With DFT-PBEsol, we obtain for HfFeGa5 (P4/mmm, #123) (-1.2% strain applied along the [100] axis) a volume per atom of 15.4 Å3/atom. Calculations on Cd3Zn4S7 (R3m, #160) with r²SCAN+rVV10 yield a CBM effective mass of 0.18 mₑ. Calculations on Na3CrMo2O6 (C2/m, #12) with DFT-PBEsol (remark: not the ground state) yield a theoretical density of 5.559 g/cm^3, an average nearest-neighbour interatomic distance of 2.086 Å, a lattice parameter along the a axis of 4.995 Å, a unit cell dimension b of 8.650 Å, a lattice parameter c of 5.894 Å and a ∠(a, c) of the conventional cell of 106.4 °. With r²SCAN+SOC, we obtain for Pb4Zn2Se5Te (P-3m1, #164) a volume per atom of 26.4 Å3/atom. Calculations on HfNb2Mo3N6 (P312, #149) with hybrid DFT (HSE06) yield a volume per atom of 10.4 Å3/atom. Calculations on ScIn3GaN5 (R3m, #160) with PET-OMat-S (machine-learned potential) yield an elastic modulus C44 of 45.03 GPa, a Poisson's ratio from the Hill-averaged bulk and shear moduli of 0.308, a longitudinal sound speed in the polycrystalline material of 5.887 km/s, a transverse acoustic velocity vT in polycrystalline form of 3.102 km/s and a ΘD (elastic) of 419.2 K. As measured, MgZn3O4 (alloy, P63mc) has a band gap of 3.83 eV (film, optical absorption). Calculations on MgZn3O4 (I4/mmm, #139) with DFT (r2SCAN) yield a calculated band-gap energy of 1.95 eV. With DFT (r2SCAN), we obtain for In5P2AsSb2 (R3m, #160) a volume per atom of 29.9 Å3/atom.